Simulation summary

CHGNet 0.3.0 (machine-learned potential) predicts that cubic perovskite NbBaO₃ (-0.75% strain applied along the [110] axis) has a V/N of 14.3 Å³/atom. Experiment gives unstrained NbBaO3 (Pm-3m) a volume of 13.18 Å³/atom (diffraction).
PBE gives orthorhombic Ga₅VTi (Pmc2₁) (+2% (010) biaxial strain) a V/N of 16.6 Å³/atom.